GGA-PBEsol predicts that TmAu$_{3}$ intermetallic (Pmmn) has a lattice constant b of 5.967 Å. When it is measured, a = 5.068, b = 6.03, c = 4.93 Å (diffraction, on the paper's own axes).
r²SCAN gives B$_{3}$Cd$_{4}$O$_{10}$Y (Cm) a lattice constant b of 15.725 Å, a lattice constant c of 3.490 Å and a cell angle β of 99.98 degrees.